Computed values

Formula & Space group & Case & Functional & Remark & Result & lab value \\
\hline
hafnium vanadium sulfide (HfVS4) & - & 2D slab, +1% biaxial strain in its plane & PBE & - & total magnetic moment per atom 0.17 μB/atom & - \\
beta-SnS & Cmcm & - & PET-OMat-S (machine-learned potential) & doubtful: it includes the strain energy of another functional's geometry & E_form -0.44 eV per atom & SnS (Pnma): formation enthalpy = -24.3 kcal/mol (298 K) \\
yttrium indium nitride (YIn4N5) & I4/m, No. 87 & -1.5% biaxial strain in the (001) plane & PBEsol & - & hole effective mass (harmonic mean over directions) 0.696 m0; E(ε) − E(0) 6.438 meV/atom; average of the two in-plane principal stresses (tension taken as positive) -5.336 GPa & - \\
alpha-Si3N4 & P31c & +0.5% biaxial strain in the (11-20) plane & PBEsol & - & calculated bandgap 4.57 eV & unstrained Si3N4 (P31c): optical gap = 5.6 eV (powder, diffuse reflectance edge) \\
indium scandium aluminum oxide (InScAl2O6) & P21/c, No. 14 & - & PBE & - & ρ 4.569 g/cm^3; mean distance to the closest neighbouring atom 1.851 Å; a-axis lattice constant 8.511 Å; length of lattice vector b 5.137 Å; c lattice constant 5.158 Å; lattice parameter β (conventional cell) 93.28 ° & - \\
NaHTi2O5 & Cm, No. 8 & - & r²SCAN+D3(BJ) & - & a-axis lattice constant 18.20 Å; length of lattice vector b 3.663 Å; c lattice constant 3.036 Å; ρ 3.307 g/cm^3; mean distance to the closest neighbouring atom 1.702 Å; lattice parameter β (conventional cell) 97.64 ° & - \\
CuAu-I ordered InGaAs2 & P-4m2 & - & PET-OMat-S (machine-learned potential) & - & V/N 26.7 Å^3/atom & - \\
SI & Aea2 & - & r²SCAN+rVV10 & - & electron band mass 0.82 m0 & - \\
rubidium hafnium chloride (Rb2HfCl6) & Fm-3m, No. 225 & on the lattice of Cs2HfCl6 & PET-OMat-S+D3(BJ) (machine-learned potential) & - & arithmetic mean of the Voigt and Reuss shear moduli 4.50 GPa; E_Hill 11.81 GPa; C11 15.13 GPa; C12 8.27 GPa; C44 5.39 GPa; Poisson's ratio ν_H in the Hill approximation 0.314 & - \\
ordered InP0.6As0.4 & I-4m2, No. 119 & -0.5% uniaxial strain along [100] & MACE-MPA-0 (machine-learned potential) & - & V/N 27.7 Å^3/atom & - \\
GaInSbAs & R3m, No. 160 & - & PET-OMat-S (machine-learned potential) & - & E_form -0.16 eV per atom & - \\
Ti-Zn compound Ti3Zn & Pm-3m, No. 221 & - & TPSS & - & V/N 15.6 Å^3/atom & - \\